Computed values

InSnO3Br (Pmmm) was studied in DFT-PBEsol, where its mean atomic volume equals 15.8 Å³ per atom. NbC (columbium carbide) (No. 194) was studied in DFT-PBEsol, where its mean atomic volume equals 10.9 Å³ per atom. In the lab, NbC (Fm-3m) shows a volume of 11.16 Å³/atom (diffraction). Within DFT-PBEsol, Ga₄AlP₄As (No. 160) is found to have a mean atomic volume of 20.7 Å³ per atom. Within DFT-PBE, ordered Sn₀.₂₅Si₀.₁₂₅Ge₀.₆₂₅ (No. 46) is found to have a mean atomic volume of 26.4 Å³ per atom.